Q: What does PET-OMat-S+D3(BJ) (machine-learned potential) give for alpha-MgCl₂ (space group R3̄m, #166) (+3% equibiaxial strain in (0001))?
A: The E_strained − E_unstrained is 9.877 meV atom⁻¹ and the average in-plane normal stress (+ tensile, − compressive) is 2.307 GPa.

Q: What does MACE-MPA-0 (machine-learned potential) give for N2 Nb1 Ti1 (space group P6̄m2, #187)?
A: The E_form is -1.28 eV atom⁻¹.

Experiment gives SrSnO3 (Pnma) an optical gap of 3.88 eV (298 K, direct allowed transition, undoped, UV-visible absorption).
Q: What does DFT (PBEsol) give for SrSnO3 (space group I4/mcm) (on the lattice of SrRuO3)?
A: The calculated band gap E_g is 2.99 eV.

Task: estimate the SevenNet-l3i5 (machine-learned potential) result for LaLuO2S (space group P3m1) (+1.5% biaxial strain in the (0001) plane).
Answer: lowest q = 0 optical phonon frequency ν_opt (minus sign if imaginary) 42.49 cm-1

Task: estimate the revPBE result for MnSe (space group P63/mmc) (remark: not the ground state; doubtful: it relaxed to a cell whose proportions differ from the given one's by over 8%; without LO-TO splitting).
Answer: highest-frequency Γ mode without LO–TO splitting 220 cm-1

In experiments on unstrained CuInS2 (chalcopyrite, I-42d), the band gap is 1.53 eV.
Task: estimate the PBE+D3 result for roquesite (CuInS₂) (-2% equibiaxial strain in (100)).
Answer: calculated band gap E_g 0.00 eV

Experimentally, Y2Cl3 (C2/m) has a = 15.144, b = 3.825, c = 10.077 Å (powder, Guinier X-ray diffraction, on the paper's own axes).
Q: What does DFT (PBE) give for Y2Cl3 (space group C2/m) (+2.4% biaxial strain in the (001) plane)?
A: The lattice parameter b is 3.938 angstrom, the density is 3.362 g/cc, the mean nearest-neighbor separation is 2.741 angstrom, the minimum first-shell coordination distance d_min of Cl is 2.712 angstrom, the d_max from Cl to its first coordination shell is 2.834 angstrom and the out-of-plane strain normal to (001) is -1.042 %.

Q: What does LDA (VWN) give for S4 Ti1 V1 (space group P3̄m1, #164)?
A: The calculated band gap E_g is 0.00 eV.

Q: What does PET-OMat-S (machine-learned potential) give for Ca1 Pd5 (space group P6/mmm, #191) ([112̄0]–[0001] shear strain: +2.25%)?
A: The E_strained − E_unstrained is 1.317 meV atom⁻¹ and the shearing stress is 1.026 GPa.

Q: What does DFT (PBE) give for Cd2 Se1 Te1 (space group R3̄m, #166)?
A: The mean atomic volume is 26.2 Å^3/atom.

Q: What does PBE+D3 give for Cd2 Te3 Zn1 (space group Cm, #8) (Cm ordering)?
A: The harmonic average of the effective mass of holes over crystal directions is 0.177 m0.

In experiments on Ba1 O5 Ti2 (C2), the volume is 12.70 Å³/atom (293 K, diffraction).
Task: estimate the DFT (PBE) result for Ba1 O5 Ti2 (space group C2, #5).
Answer: mean atomic volume 13.3 Å^3/atom